| Compound | Space group | System | measured | Method | Remark | Result |
|---|---|---|---|---|---|---|
| Zn$_4$CdMgO$_6$ | No. 146 | Cu$_\text{i}$ (q = 0) defect, 24-atom cell, μ$_i$ = μ$_i$(pure element) | - | r²SCAN | doubtful: it includes the strain energy of another functional's geometry | defect formation enthalpy ΔH$_f$ 4.1 eV |
| Al6As5Sb | P3m1 | neutral As interstitial, 36-atom cell, from the pure elements | - | PBEsol | doubtful: it includes the strain energy of another functional's geometry | defect formation enthalpy ΔH$_f$ 2.3 eV |
| SnPbSSe | No. 160 | - | - | PBE | - | volume 28 Å3/atom |
| InAl2N3 | P3m1 | (11-20) surface, 8.1 Å film | - | r²SCAN | - | EA 3.8 eV |
| Cu | No. 225 | - | volume 11.81 Å³/atom (diffraction) | PBEsol | - | volume 11 Å3/atom |
| rhombohedral WS$_2$ | - | 2D sheet, thickness 1 layer | WS2 (R3m): ionisation energy 5.74 eV (film, 1 layer) | PBE0@PBE | - | E$_{vac}$ − E$_{VBM}$ 6.3 eV |
| MoWTe$_4$ | No. 51 | - | - | rVV10 | - | volume 27 Å3/atom |
| CaRuO3 | Pnma | (100) surface, 11.1 Å film | - | r²SCAN | - | average nearest-neighbor distance 2.016 Å; geometric slab thickness excluding atomic radii 10.25 Å; shortest interatomic distance 1.829 Å |
| TaNbN2 | P-6m2 | V substituting for Ta, 1 in 9 | - | r2SCAN+SOC | - | density of states within about 0.4 eV of the Fermi energy 0.174 states/eV per atom |
| monoclinic Nb$_6$C$_5$(110) surface | No. 12 | 9.0 Å thick film | - | PBEsol | - | vacuum work function 3.4 eV |
| Zr$_7$HfO$_{16}$ | No. 1 | - | - | SevenNet-l3i5 (machine-learned potential) | - | E$_f$ -3.4 eV atom⁻¹ |
| MgCuAl2 | - | (001) film, about 7 Å thick, with Si for the outermost Al | - | PBEsol | - | average nearest-neighbor distance 2.457 Å; height difference Δz between the highest and lowest atoms 4.743 Å; substituent–host nearest-neighbor distance in the film 2.321 Å |
| 2H-TaS$_2$ | No. 194 | - | - | optB88-vdW | - | density of states within about 0.2 eV of the Fermi energy 0.768 states/eV per atom |
| RuFe | No. 12 | - | - | PBEsol | - | mass per unit volume 11.15 g/cm^3; average nearest-neighbor distance 2.489 Å; cell parameter a 9.196 Å; b 2.596 Å; lattice parameter c 4.419 Å; angle between the a and c axes of the conventional cell 117.7 degrees |
| Al$_3$In$_2$P$_2$As$_3$ | No. 8 | - | - | PBE | - | average electron effective mass 0.09 m_0 |
| AlGa$_2$AsSb$_2$(100) surface | No. 119 | 5.3 Å thick film | - | PBE+D3(BJ) | - | vacuum work function 4.3 eV |
| Zr$_2$CoNaF$_{11}$ | No. 12 | - | a = 9.037, b = 6.7, c = 7.725 Å (diffraction, on the paper's own axes) | r²SCAN | - | cell parameter a 9.151 Å; b 6.699 Å; lattice parameter c 7.751 Å; angle between the a and c axes of the conventional cell 116.3 degrees |
| anatase TiO$_2$(100) surface | - | 7.6 Å thick film | TiO2 (anatase, I41/amd): mean surface energy 0.74 J/m² (anhydrous surface) | MACE-MPA-0+D3(BJ) (machine-learned potential) | - | γ$_{surf}$ 0.8 J m⁻² |
| VSi$_2$ | - | slab cut parallel to the (0001) plane, approximately 11 Å thick | - | PBE | doubtful | calculated electronic band gap 0.0 eV |
| Ti2AlN | P63/mmc | In substituting for Al, 1 in 8 | - | MACE-MPA-0 (machine-learned potential) | - | substitution energy 0.5 eV |
| Zn$_4$MgO$_5$ | No. 160 | Al$_\text{Zn}$ defect (site 3 of 4), 1/12 substitution | - | PBE | - | cell parameter a 3.266 Å; lattice parameter c 39.85 Å; mean distance between the dopant and its 4 nearest neighbours 1.816 Å; relative variation of the volume per atom -0.150 % |
| MgAgAs-type SnAuLu(110) surface | - | 9.3 Å thick film | - | PET-MAD-S 1.6 (machine-learned potential) | - | γ$_{surf}$ 1.4 J m⁻² |
| wurtzite GaP(11-20) surface | - | 7.6 Å thick film | GaP (F-43m): ionisation energy 6.01 eV | r²SCAN | - | E$_{vac}$ − E$_{VBM}$ 5.8 eV |
| H$_2$CdO$_2$ | No. 8 | - | b = 10.223 Å (X-ray diffraction, on the paper's own axes) | PBEsol | - | cell parameter a 6.571 Å; b 10.05 Å; lattice parameter c 3.431 Å |